Calculated properties

Calculations on CuCo (Pmma, No. 51) with r²SCAN (remark: without LO-TO splitting) yield a highest zone-center phonon of 283 cm⁻¹. Calculations on pyrite-type PdSe2 (uniaxially strained by +1% along [010]) with LDA+SOC yield an energy relative to the unstrained cell of -0.033 meV/atom and a uniaxial stress, positive in tension of 0.203 GPa. With HSE06+D3(BJ), we obtain for C18H14O2Se2 (P-1) (remark: doubtful) a hole mass (harmonic mean over directions) of 1.472 m_e. With PBEsol, we obtain for coesite (SiO2) (C2/c) (+1.6% biaxial strain in the (010) plane) a theoretical smallest direct gap of 5.563 eV. In experiments on unstrained SiO2 (P42/mnm), the optical gap is 8.75 eV (single crystal, 290 K, optical absorption threshold). Calculations on α-NiMoO4 (C2/m) with HISS (remark: doubtful) yield an electron effective mass of 3.66 electron masses. With rev-vdW-DF2, we obtain for SnGeSeTe (P21/m, No. 11) a lattice constant a of 4.744 Å, a lattice constant b of 4.144 Å, a lattice constant c of 11.40 Å, a density of 5.897 g/cm³, a mean distance to the nearest neighbour of 2.734 Å and a β of the conventional cell of 90.63 °. Calculations on CaInSi (P63/mmc, No. 194) (pressure: 2 GPa) with OFR2 yield a density of states within about 0.2 eV of the Fermi level of 0.386 states/eV per atom. Calculations on Pt5Cu (P-62m) with HSEsol yield a density of states within about 0.2 eV of the Fermi level of 1.172 states/eV per atom.